formula	symmetry	system	observed	theory	remark	top zone-centre optical mode [cm^-1]
Cu2HfP2	P-3m1	at 4 GPa	-	PET-MAD-S 1.6 (machine-learned potential)	without LO-TO splitting	381
A7 Sb	-	[1-100]–[0001] shear strain: +2.25%	unstrained Sb (rhombohedral beta-antimony, R-3m): highest zone-centre phonon 150.1 cm⁻¹ (Raman microscopy)	LDA	without LO-TO splitting	147
CHf2N2V2	Imm2	-	-	GGA-PBEsol	without LO-TO splitting	687
MnPd3	Pm-3m	with the lattice vectors of MnNi3	-	r²SCAN	without LO-TO splitting	390